Q: What does DFT-PBE give for Al4P2AsSb [R3m]?
A: The average volume per atom is 23.6 Å³/atom.

Measurements on unstrained Ba3PbO (Pm-3m) find a volume of 32.54 Å³/atom (diffraction).
Task: estimate the RPBE result for inverse perovskite Ba3PbO (-1.6% biaxial strain in the (001) plane).
Answer: average volume per atom 34.6 Å³/atom

Experimentally, Mg2Pb (Fm-3m) at ambient pressure has a volume of 26.38 Å³/atom (293 K, diffraction).
Task: estimate the DFT-r2SCAN result for antifluorite Mg2Pb (at 4.5 GPa).
Answer: average volume per atom 24.2 Å³/atom

Task: estimate the SevenNet-0 (machine-learned potential) result for ordered Ba0.5Ca0.5TiO3 [Imm2].
Answer: average volume per atom 12.9 Å³/atom